Task: estimate the HSE result for ordered AlP₀.₂₅As₀.₅Sb₀.₂₅ (R3m, no. 160).
Answer: computed smallest valence-to-conduction band gap at the same k-point 1.448 eV and m_h* (harmonic average over directions) 0.279 m_e

Task: estimate the PBEsol+D3(BJ) result for magnesium selenide (R3m, no. 160) (+2% uniaxial strain along [1-100]).
Answer: strain energy 1.283 meV/atom and uniaxial stress (+ tensile, − compressive) 0.807 GPa

Task: estimate the HSE result for CuIn₂AsSe₂ (I-4m2, no. 119) (+3% biaxial strain in the (001) plane).
Answer: computed energy gap 0.27 eV

Q: What does HSE give for Au₆Pd (P4/mmm, no. 123)?
A: The near-Fermi-level density of states (DOS, window half-width ≈ 0.2 eV) is 0.233 states/eV per atom.

Q: What does r²SCAN give for SrAl₂C₂ (P-3m1, no. 164)?
A: The Debye characteristic temperature from elastic data is 714.4 K.

Q: What does GGA-PBEsol give for BaTiP₂S₈ (P-3, no. 147) (+4.5% biaxial strain in the (0001) plane)?
A: The softest optical mode frequency at q = 0 (negative if unstable) is 41.28 cm^-1.

Q: What does r²SCAN give for Li₄HCl₂Br (P2/m, no. 10)?
A: The volumetric mass density is 2.256 g/cc, the mean NN distance is 2.314 Å, the cell length a is 6.162 Å, the cell length b is 3.654 Å, the lattice constant c is 6.171 Å and the cell angle beta (conventional cell) is 108.0 deg.

Task: estimate the MACE-MPA-0 (machine-learned potential) result for stannite Cu2ZnGeSe4 (I-42m) (+2% biaxial strain in the (001) plane).
Answer: atomic volume 22.9 Å³/atom
Experiment gives unstrained Cu2ZnGeSe4 (I-42m) a volume of 21.73 Å³/atom (diffraction).

Task: estimate the MACE-MPA-0 (machine-learned potential) result for La₂LiCuSi₂ (P-6m2, no. 187).
Answer: softest optical mode frequency at q = 0 (negative if unstable) 64.74 cm^-1

Q: What does r²SCAN give for Be2CdZn2Se5 (R3m)?
A: The m_e* is 0.16 m_e.

Q: What does TPSS give for ZrGeO4 (Cmmm) (-0.75% biaxial strain in the (010) plane)?
A: The strain energy is 2.859 meV/atom and the half-trace of the in-plane stress tensor (compression negative) is -4.995 GPa.

Q: What does r²SCAN give for CdGa4P4Se (R3m) (+1% uniaxial strain along [0001])?
A: The atomic volume is 21.8 Å³/atom.

Q: What does HSE give for Mg2STe (R-3m)?
A: The atomic volume is 21.6 Å³/atom.

Task: estimate the LDA result for Ag₃Sn₄ (R-3m, no. 166).
Answer: near-Fermi-level density of states (DOS, window half-width ≈ 0.2 eV) 0.450 states/eV per atom

Q: What does HSE give for CuNbAl₂ (P4/mmm, no. 123)?
A: The computed energy gap is 0.00 eV.

Q: What does rVV10 give for PtSSe (C2/m, no. 12)?
A: The softest optical mode frequency at q = 0 (negative if unstable) is 93.64 cm^-1.